formula	space group	method	remark	pressure derivative of the highest mode frequency [cm-1/GPa]	mode Grüneisen parameter γ(ω_max)	minimum mode Grüneisen parameter for frequencies at or above 50 cm-1	K0 [GPa]	experiment
tetragonal PbS2	I4/mcm, tetragonal	DFT-r2SCAN	-	5.0	0.58	0.54	57	-
rhombohedral HgP2	R3m, rhombohedral	r2SCAN+rVV10	-	4.0	0.21	0.21	28	-
orthorhombic BaNiO2	Cmcm, orthorhombic	r2SCAN+U	-	4.1	0.58	-0.09	84	-
HgGa4As4Se	R3m	r2SCAN+rVV10	-	4.3	1.08	-0.9	70	-
hexagonal Zr6AlTe2	P-62m, hexagonal	DFT-r2SCAN	-	4.0	1.07	1.01	113	-
defect pyrochlore PbTcO3	-	DFT-r2SCAN	-	7.1	1.73	0.21	162	-
α-cristobalite SiO2	-	DFT-r2SCAN	-	-15.4	-0.19	-0.24	15	bulk modulus = 16.4 GPa (Hill average of Brillouin-scattering elastic constants)
trigonal BaAg2MgV2O8	P-3, trigonal	DFT-r2SCAN	-	3.0	0.32	0.32	91	-
hexagonal Ni2Mo3O8	P63mc, hexagonal	r2SCAN+U	-	3.7	0.85	-1.8	190	-
trigonal Nb10Si6C	P-31m, trigonal	DFT-r2SCAN	-	3.5	1.29	0.8	211	-
monoclinic ordered Mg0.8Zn0.2O	C2/m, monoclinic	DFT-r2SCAN	-	3.5	1.00	0.9	171	-
monoclinic NaZn(CO3)(OH)	Pc, monoclinic	DFT-r2SCAN	-	-8.8	-0.15	-0.2	58	-
rhombohedral AlSiS	R-3m, rhombohedral	r2SCAN+rVV10	-	5.4	0.38	-0.5	37	-
A15 Nb3Sb	-	DFT-r2SCAN	-	3.0	2.22	1.5	180	-
cubic ScCu4In	F-43m, cubic	DFT-r2SCAN	-	5.2	2.15	1.1	128	-
Mg6SnO8	Fm-3m	DFT-r2SCAN	-	2.5	0.55	0.46	139	-
K2NaAlF6	Fm-3m	DFT-r2SCAN	-	9.6	0.88	0.5	54	-
Mg2Mo3O8	P63mc	r2SCAN+U	-	4.3	0.88	0.3	175	-
hexagonal FeGe	P6/mmm, hexagonal	DFT-r2SCAN	-	6.9	2.62	-0.1	115	bulk modulus = 135 GPa (hexagonal kagome parent cell, single crystal, high-pressure single-crystal XRD)
kappa-phase Zr9Mo4O3	-	DFT-r2SCAN	-	4.7	1.64	0.6	164	-
Li7TaO6	R3	DFT-r2SCAN	-	6.5	0.89	0.86	103	-
trigonal Ca3ZnGe5O14	P321, trigonal	DFT-r2SCAN	-	4.1	0.50	-5.0	102	-
monoclinic Ba3Ge2N2	P21/m, monoclinic	r2SCAN+rVV10	-	6.1	0.45	0.43	46	-
tetragonal Sr2CuInO3S	P4/nmm, tetragonal	DFT-r2SCAN	-	10.6	1.49	0.21	92	-
Cd3ZnSe4	P-43m	r2SCAN+rVV10	-	7.6	2.22	-2.5	57	-
cubic Cs2CoF6	Fm-3m, cubic	r2SCAN+U	In frozen waves, with the same functional and other k-points, the mode nearest to the one at 244 cm⁻¹ lies at 230, so that frequency is doubtful	3.5	0.11	0.1	19	-
orthorhombic BaSrMgAsP	Cmc21, orthorhombic	r2SCAN+rVV10	-	9.6	1.36	0.3	43	-
hexagonal ordered InSe0.75S0.25	P63mc, hexagonal	r2SCAN+rVV10	-	5.9	0.57	0.37	26	-
Hf3GaC2	P63/mmc	DFT-r2SCAN	-	3.9	1.07	0.9	169	-
WMoS4	Amm2	r2SCAN+rVV10	-	1.8	0.14	0.07	37	-
hexagonal La3CrWO6S3	P63/m, hexagonal	DFT-r2SCAN	-	2.8	0.40	0.4	109	-
rhombohedral NaBS2	R-3c, rhombohedral	DFT-r2SCAN	-	8.9	0.20	-0.4	21	-